As2 Co2 La1 [I4/mmm, tetragonal] by DFT (r2SCAN) -> largest atomic moment 1.03 μB, magnetisation 0.27 T, size of the spin polarisation at Fermi level 4 %, lead of parallel spins over the best other order 5 meV per magnetic atom [expt.: saturation moment per atom = 0.2 μB (single crystal, 2 K, magnetization against field)]
Cr1 F4 V1 [C2/m, monoclinic] by r²SCAN+U -> largest atomic moment 3.12 μB, magnetisation 0.00 T, lead of parallel spins over the best other order -1 meV per magnetic atom